We ran DFT (LDA) on rhombohedral LuLiCs₂Cl₆ (R3̄m, no. 166) (-1.2% uniaxial strain along [11-20]) and found that its calculated smallest direct gap is 5.019 eV.

When Pb2SSe (P4/mmm) (+1% uniaxial strain along [001]) is calculated with HSE06@PBE, the calculated smallest direct gap is 0.489 eV. Experimentally, unstrained PbS0.5Se0.5 (alloy, Fm-3m) has a band gap of 0.33 eV (300 K).

We ran DFT-PBEsol on cubic perovskite TiBaO₃ and found that its calculated smallest direct gap is 1.856 eV. Experiment gives it a band gap of 3.41 eV (thermal gap from high-temperature equilibrium conductivity (above 600 C), conductivity minimum vs PO2).

When hexagonal BaLiP (P6̄2m, no. 189) is calculated with DFT-HSE06, the calculated smallest direct gap is 1.395 eV.

We ran RPBE on antifluorite Li₂Te and found that its calculated smallest direct gap is 3.166 eV.

When 10H-ZnS (P63mc) (-3% biaxial strain in the (10-10) plane) is calculated with DFT-PBE, the calculated smallest direct gap is 2.072 eV. As measured, unstrained ZnS (zinc blende, F-43m) has a band gap of 3.68 eV (direct, bulk).

We ran HSE03 on trigonal ordered In₀.₇₅Ga₀.₂₅Te₀.₅Se₀.₅ (P3m1, no. 156) (-1.5% uniaxial strain along [1-100]) and found that its calculated smallest direct gap is 0.772 eV.

When orthorhombic CuCsBr₃ (C222₁, no. 20) (-0.5% biaxial strain in the (010) plane) is calculated with DFT-PBE, the calculated smallest direct gap is 0.408 eV.

We ran DFT (LDA) on an isolated sheet of In₄N₃Cl₃ and found that its calculated smallest direct gap is 1.009 eV.

We ran revPBE on Li2ClI (Amm2) and found that its calculated smallest direct gap is 4.266 eV.

When rhombohedral Bi₃SbTe₆ (R3m, no. 160) is calculated with r2SCAN+D3(BJ), the calculated smallest direct gap is 0.557 eV.

We ran DFT-PBEsol on monoclinic ordered Zr₀.₅Hf₀.₅O₂ (P2₁/c, no. 14) (-2.25% uniaxial strain along [001], other dimensions held) and found that its calculated smallest direct gap is 3.754 eV.